First-principles data

Task: estimate the PBE result for ScBN2 [P3m1] (remark: doubtful: the cell is unstable against strain in DFT).
Answer: elastic constant C11 -16730 GPa, elastic constant C12 17020 GPa, elastic constant C13 140.1 GPa, elastic constant C33 392.4 GPa and elastic constant C44 -1644 GPa

Q: What does revTPSS give for FeCo3 [Cmmm]?
A: The average DOS within approximately ±0.2 eV of the Fermi level is 0.879 states/eV per atom, the ⟨v_F⟩ is 3.357 10⁵ m/s, the spin polarisation in the vicinity of the Fermi level is -65.21 % and the largest atomic spin magnetic moment is 2.502 μ_B.

Q: What does PW91 give for an isolated sheet of CoBrCl (in-plane ε_xx = ε_yy = +0.5%)?
A: The largest atomic spin magnetic moment is 2.473 μ_B, the strain energy per atom is 0.078 meV/atom and the mean normal membrane stress (tension positive) is 0.243 N/m.

Q: What does PBEsol give for rock-salt SnS [Fm-3m] (-1% biaxial strain in the (001) plane)?
A: The strain energy per atom is 2.893 meV/atom and the mean biaxial stress (tension positive) is -1.792 GPa.

Q: What does MACE-MPA-0 (machine-learned potential) give for Ta2MoCo9 [R3m] (remark: without LO-TO splitting)?
A: The highest optical phonon frequency at Γ is 271 1/cm.

Task: estimate the PBEsol result for WMoCo6 [P-6m2].
Answer: magnetic moment 0.1 μ_B/atom

Task: estimate the PBEsol result for In [P63/mmc] (remark: without LO-TO splitting).
Answer: highest optical phonon frequency at Γ 117 1/cm

Task: estimate the PBEsol result for NaCl-type hafnium carbide (external pressure of 10 GPa).
Answer: average DOS within approximately ±0.2 eV of the Fermi level 0.143 states/eV per atom, direction-averaged Drude plasma frequency 3.528 eV and direction-averaged resistivity scaling figure of merit (ρ_0λ) 27.71 10⁻¹⁶ Ω m²

Task: estimate the r2SCAN+D4 result for AuAlNCl [R3m].
Answer: average DOS within approximately ±0.2 eV of the Fermi level 0.487 states/eV per atom and ⟨v_F⟩ 2.095 10⁵ m/s

Q: What does LDA give for Sc2InAlN4 [Cmmm]?
A: The volume per atom is 11 A^3/atom.

Task: estimate the PBE result for NiAs2O6 [P-31m] ((0001) biaxial strain, ε = +2%).
Answer: magnetic moment 0.2 μ_B/atom

Task: estimate the r2SCAN result for scheelite-type thorium germanate ((001) biaxial strain, ε = +1.5%).
Answer: lowest zone-centre optic mode frequency (negative when imaginary) 112.3 1/cm, average electronic part of the relative permittivity 4.130, static refractive index n(0) averaged over directions 2.032 and signed birefringence (n_ε − n_ω) -0.010
When unstrained ThGeO4 (I41/amd) is measured, the refractive index is 1.954 (at 589 nm, along c, polarizing microscope).

Q: What does PBEsol give for Ge4ScBi3Te10 [Pm] ((001) biaxial strain, ε = -0.75%)?
A: The mean biaxial stress (tension positive) is -0.838 GPa.

Q: What does SevenNet-l3i5 (machine-learned potential) give for InAuO [Cmme]?
A: The maximum phonon frequency at Γ (simulation cell) is 528.3 1/cm.

Task: estimate the PBEsol result for GdYGe2 [Amm2].
Answer: magnetic moment 1.8 μ_B/atom

Q: What does PBEsol give for Fe6Co5Ni [Pmmm]?
A: The heat of formation is 0.0 eV per atom.

Q: What does PBE give for NbW3 [Fm-3m]?
A: The average DOS within approximately ±0.2 eV of the Fermi level is 0.415 states/eV per atom, the ⟨v_F⟩ is 7.594 10⁵ m/s, the isotropic shear modulus μ (Hill approximation) is 117.6 GPa, the Hill-averaged Young's modulus is 308.4 GPa, the elastic constant C11 is 463.8 GPa and the elastic constant C12 is 175.6 GPa.

Q: What does PBEsol give for TiAlC2 [P4/mmm]?
A: The volume per atom is 10 A^3/atom.

Task: estimate the PBE result for YScIn2N4 [Pmm2] ([100] axis strained uniaxially by -0.8%) (remark: doubtful).
Answer: orientationally averaged effective hole mass (harmonic average) 0.596 m_e

Q: What does PBE give for MoCoNiSi3 [R3m] ((0001) biaxial strain, ε = -0.8%)?
A: The average DOS within approximately ±0.2 eV of the Fermi level is 0.588 states/eV per atom.

Q: What does vdW-DF-cx give for MgZn4S3Se2 [R3m] ((0001) biaxial strain, ε = -2.4%)?
A: The theoretical minimum direct band gap is 1.719 eV.

Task: estimate the r2SCAN result for CsVSiO4 [P63].
Answer: largest atomic spin magnetic moment 1.810 μ_B

Task: estimate the HSE03 result for InGa3TeSe3 [P3m1] (sheared by +2.4% between the [1-100] and [11-20] axes).
Answer: theoretical minimum direct band gap 0.807 eV

Task: estimate the PBEsol result for InGaSbAs [Pmm2].
Answer: volume per atom 29 A^3/atom

Task: estimate the MACE-MPA-0+D3(BJ) (machine-learned potential) result for Y4As2S3 [P-6m2].
Answer: compression modulus 70 GPa

Task: estimate the PBE+D3(BJ) result for GaBNP [P-6m2] (under biaxial strain of +1% in the (0001) plane, other dimensions fixed).
Answer: theoretical minimum direct band gap 0.866 eV

Task: estimate the PBEsol result for Ga3As2Sb [P3m1] (sheared by +6.75% between the [11-20] and [1-100] axes).
Answer: average nearest-neighbor distance 2.472 Å, shortest Ga–neighbor distance in the first coordination shell 2.441 Å and maximum first-shell bond length around gallium 2.644 Å

Q: What does rev-vdW-DF2 give for WMo3Te8 [Imm2] (-1% biaxial strain in the (010) plane) (remark: doubtful)?
A: The CBM effective mass is 0.45 m_e.

Task: estimate the HSE06@PBE result for GaAl3N4 [P-43m] ((001) biaxial strain, ε = -2%).
Answer: theoretical energy band gap 4.6 eV
As measured, Al0.75Ga0.25N (alloy, wurtzite, P63mc) has a band gap of 5.25 eV (film, 300 K, deep-UV photoluminescence).

Q: What does PW91 give for Ti3Cu2Al [Pmmn]?
A: The average DOS within approximately ±0.4 eV of the Fermi level is 0.627 states/eV per atom.

Q: What does PBE give for SiSn [P63mc] (+1% biaxial strain in the (0001) plane) (remark: doubtful)?
A: The mean biaxial stress (tension positive) is 1.394 GPa.

Task: estimate the PBE+D3(BJ) result for zinc hexafluorostannate (ZnSnF6) [Pm] ((100) biaxial strain, ε = +1%).
Answer: a-axis lattice constant 4.179 Å, unit-cell edge length b 5.721 Å, c 4.986 Å, mass density 4.583 g/cm^3, average nearest-neighbor distance 1.952 Å and shortest Sn–neighbor distance in the first coordination shell 1.970 Å